Formula, Space group, observed, Theory, Shear modulus [GPa], Young's modulus [GPa], Poisson ratio, Density [g/cm³], Hydrostatic bulk modulus [GPa], Universal anisotropy index
TlSbP2Se6, "P21, #4", -, r2SCAN+rVV10, 10.2, 26.4, 0.29, 5.29, 21.0, 1.5
Sr2AgGa2, C2/m, -, DFT-r2SCAN, 17.1, 42.1, 0.23, 5.11, 20.1, 2.5
Pd2AgAl, "P4/mmm, #123", -, DFT-r2SCAN, 52.0, 139, 0.34, 9.59, 147, 0.70
CaRu(PO4)2, C2/m, -, DFT-r2SCAN, 52.6, 131, 0.24, 3.77, 73.4, 1.1
Ba3Al2P4, Pnma, "Ba3Al2P4 (orthorhombic): density = 4.042 g/cm³ (200 K, calculated from X-ray cell)", r2SCAN+rVV10, 27.3, 68.6, 0.26, 4.03, 47.2, 0.06
Sr4SnN4, "P-1, #2", -, DFT-r2SCAN, 33.8, 88.1, 0.30, 5.01, 73.5, 0.88
GdWO4Cl, "C2/m, #12", -, DFT-r2SCAN, 19.9, 54.9, 0.38, 5.83, 73.8, 8.8
MgPdF6, "P-31c, #163", "MgPdF6 (LiSbF6 type, R-3): density = 4.21 g/cm³ (X-ray)", DFT-r2SCAN, 33.9, 82.7, 0.22, 4.33, 48.1, 0.63
CuOF2, C2/m, -, r2SCAN+rVV10, 13.8, 35.8, 0.30, 3.92, 20.0, 7.3
Sc4MgPd2Ag, "R-3m, #166", -, DFT-r2SCAN, 26.5, 72.4, 0.37, 5.62, 91.1, 0.06
Mg2ZnAs2, Ibam, -, DFT-r2SCAN, 32.6, 83.6, 0.28, 4.44, 64.3, 1.7
strontium fluorapatite (Sr5(PO4)3F), -, "density = 4.19 g/cm³ (apatite, synthetic)", DFT-r2SCAN, 42.8, 110, 0.28, 4.12, 83.3, 0.05
Y6FeGe2, "P-62m, #189", -, DFT-r2SCAN, 38.3, 95.5, 0.25, 5.28, 62.5, 0.54
Y2Ni16Ga, R3m, -, DFT-r2SCAN, 79.8, 207, 0.30, 8.39, 170, 0.11
MgPSe2S, "C2/m, #12", -, r2SCAN+rVV10, 17.5, 43.8, 0.25, 3.55, 23.9, 5.0
AgCrSe2, R3m, "bulk modulus = 57.8 GPa (roughly, at room temperature, from ultrasonic speeds of sound)", DFT-r2SCAN, 25.8, 69.0, 0.34, 6.23, 69.4, 0.78
Pd6PtGa, "P4/mmm, #123", -, DFT-r2SCAN, 47.0, 130, 0.39, 12.7, 192, 2.2
vysotskite (PdS), P42/m, density = 6.6 g/cm³ (B34), DFT-r2SCAN, 35.8, 98.0, 0.37, 6.61, 124, 0.68
HfTiCu, P4/mmm, -, DFT-r2SCAN, 58.7, 153, 0.30, 9.51, 129, 0.48
GaS, "R-3m, #166", "GaS (P63/mmc): bulk modulus = 37 GPa; GaS (hexagonal (lamellar), P63/mmc): density = 3.86 g/cm³", r2SCAN+rVV10, 22.8, 56.5, 0.24, 3.91, 29.7, 3.2
TiMn4Sn, "F-43m, #216", -, DFT-r2SCAN, 62.2, 137, 0.10, 7.32, 56.8, 0.12
SrPt5Al2, "Immm, #71", -, DFT-r2SCAN, 60.1, 159, 0.32, 13.1, 144, 0.37
Sr2GaRhO5, "Cmc21, #36", -, DFT-r2SCAN, 58.7, 149, 0.27, 6.17, 97.9, 0.84
LiTl2PaS4, "P2/m, #10", -, r2SCAN+rVV10, 22.4, 57.3, 0.28, 6.55, 41.4, 0.83
HfTiAgAu, "P4mm, #99", -, DFT-r2SCAN, 59.6, 156, 0.31, 12.1, 133, 1.1
Cs2Mn(SeO4)2·6H2O, P21/c, "density = 3.008 g/cm³ (single crystal, 293 K)", r2SCAN+U, 8.0, 21.5, 0.35, 3.03, 22.9, 0.87
ordered TiGe0.125Si0.875, "P-1, #2", -, DFT-r2SCAN, 102, 250, 0.23, 4.55, 152, 0.35
PdAu2Zn, "P4/mmm, #123", -, DFT-r2SCAN, 51.4, 139, 0.35, 14.9, 158, 0.47
Fe2P2O7, "P-1, #2", -, r2SCAN+U, 51.1, 133, 0.30, 3.85, 92.8, 2.0
AgPSe2, "P212121, #19", -, r2SCAN+rVV10, 6.4, 15.0, 0.17, 4.83, 6.4, 3.9
LaCuAl4Ge2, "R-3m, #166", -, DFT-r2SCAN, 58.6, 143, 0.22, 4.78, 86.2, 0.26
La6PtP2Se3, "C2/m, #12", -, r2SCAN+rVV10, 34.6, 89.5, 0.29, 6.57, 72.3, 0.58